DFT results

DFT (r2SCAN) predicts that K8Na4P2BiSb in No. 44 has a computed band gap Eg of 0.54 eV.
DFT-PBEsol gives the (100) surface of Y5AuSe4 in No. 87 (4.5 Å film) a computed band gap Eg of 0.00 eV.
hybrid DFT (HSE06) predicts that the (11-20) surface of Hg2ZnTe3 in No. 156 (6.7 Å film) has a computed band gap Eg of 1.70 eV.
DFT-PBEsol predicts that Sr4Li3AgTe4F4 in No. 121 has a computed band gap Eg of 2.40 eV.
DFT (r2SCAN) predicts that the (100) surface of VHfTaO6 in P42nm (9.5 Å film) has a computed band gap Eg of 0.43 eV.
hybrid DFT (HSE06) predicts that the (100) surface of LaPdAuGe2 in P4/nmm (6.6 Å film) has a computed band gap Eg of 0.00 eV.
hybrid DFT (HSE06) gives W2TiMoS8 in No. 25 a computed band gap Eg of 0.00 eV.
hybrid DFT (HSE06) predicts that a (001)-oriented film of AgBS2 (about 9 Å thick (on the ordered crystal's own axes)) has a computed band gap Eg of 2.77 eV.
DFT (r2SCAN) predicts that the (001) surface of FeAl in No. 74 (12.3 Å film) has a computed band gap Eg of 0.00 eV. Experiment gives bulk FeAl (Pm-3m) a band gap of 0 eV (metallic, no gap).
DFT-PBEsol predicts that the (101) surface of ScHf4Zn5 in P4/mmm (9.6 Å film) has a computed band gap Eg of 0.00 eV.
HISS gives the (110) surface of TaNbMoMn in No. 99 (6.6 Å film) a computed band gap Eg of 0.00 eV.
DFT (r2SCAN) predicts that the (100) surface of CaIrSn in No. 129 (6.6 Å film) has a computed band gap Eg of 0.00 eV.
DFT (r2SCAN) gives a (100) film of YPdBC (about 9 Å thick (on the ordered crystal's own axes), with Cu for the outermost Pd) a computed band gap Eg of 0.00 eV.
DFT (r2SCAN) gives the (101) surface of Rb2NiBr4Cl2 in No. 139 (17.3 Å film) a computed band gap Eg of 0.22 eV.
rVV10 predicts that a 2D slab of Hf2VTe6 in No. 12 (2 layers) has a computed band gap Eg of 0.00 eV.
HSE03 predicts that YSc2Te4 in No. 12 has a computed band gap Eg of 0.00 eV.